Calculated properties

crystal & symmetry & case & functional & remark & V/N [Å^3/atom] & measured \\
\hline
tetragonal Pt$_{4}$Pd$_{6}$LiAg & I4/mmm & - & r2SCAN+rVV10 & - & 14.8 & - \\
NiZnGa & Amm2 & - & HSE06 & - & 15.0 & - \\
tetragonal Cd$_{4}$ZnGa & P4/mmm & - & HSE12+SOC & - & 20.5 & - \\
rhombohedral Li$_{5}$Cl$_{4}$F & R$\bar{3}$m & - & PBEsol & - & 14.6 & - \\
cubic Mg$_{2}$Sc$_{6}$CO & Fm$\bar{3}$m & - & HSE06 & - & 18.8 & - \\
monoclinic Sb$_{2}$AsSe & C2/m & - & HSE06 & - & 24.9 & - \\
rhombohedral Zr$_{2}$AlN & R$\bar{3}$m & - & HSE06 & - & 16.3 & - \\
monoclinic ordered In$_{1.5}$Ga$_{0.5}$NAs & Cm & -0.5% biaxial strain in the (010) plane & PBEsol & - & 19.5 & - \\
Ga3AlAs3Bi & R3m & - & HSE06 & - & 25.0 & - \\
trigonal Ru$_{3}$P$_{2}$ & P$\bar{3}$m1 & - & HSE06 & - & 13.5 & - \\
hexagonal Ni$_{2}$B & P6$_{3}$/mmc & - & HSE06 & - & 9.1 & Ni2B (I4/mcm): volume = 8.82 Å³/atom (diffraction) \\
monoclinic GeSn$_{2}$Se$_{6}$ & C2/m & - & vdW-DF-cx & - & 24.7 & - \\
Na2TiF6 & P-31m & - & PBEsol & - & 13.0 & Na2TiF6 (P-3m1): volume = 13.93 Å³/atom (diffraction) \\
InGa3P3Sb & R3m & - & r2SCAN & - & 23.6 & - \\
tetragonal MgTaNi$_{2}$ & P4/mmm & - & SevenNet-l3i5 (machine-learned potential) & - & 14.9 & - \\
cubic PtGaGe & F$\bar{4}$3m & - & r2SCAN+SOC & - & 17.6 & - \\
orthorhombic ordered NbAs$_{0.5}$P$_{0.5}$ & Pmc2$_{1}$ & - & PBEsol & - & 16.7 & - \\
trigonal Pt$_{3}$Ag$_{2}$Cu & P$\bar{3}$m1 & +2% uniaxial strain along [11-20] & EAM (force field) & - & 14.6 & - \\
CuMoO$_{4}$-III & - & -4.5% biaxial strain in the (010) plane & r2SCAN & not the ground state & 10.6 & unstrained CuMoO4 (P-1): volume = 11.13 Å³/atom (diffraction) \\
orthorhombic ordered Cd$_{0.6}$Hg$_{0.4}$S$_{0.8}$Te$_{0.2}$ & Imm2 & at 4 GPa & Stillinger-Weber (force field) & - & 24.9 & - \\
tetragonal Na$_{2}$HgSiS$_{4}$ & I$\bar{4}$2m & -4.5% uniaxial strain along [110] & optPBE-vdW & - & 24.4 & - \\
tetragonal Sc$_{3}$Ir$_{2}$In & P4/mmm & - & PBEsol & - & 18.2 & - \\
tetragonal CdZnSnSe$_{4}$ & I$\bar{4}$ & -1% biaxial strain in the (001) plane & mBEEF & - & 28.3 & - \\
rhombohedral ordered Cd$_{0.5}$Hg$_{0.5}$Se & R3m & - & GAM & - & 32.2 & - \\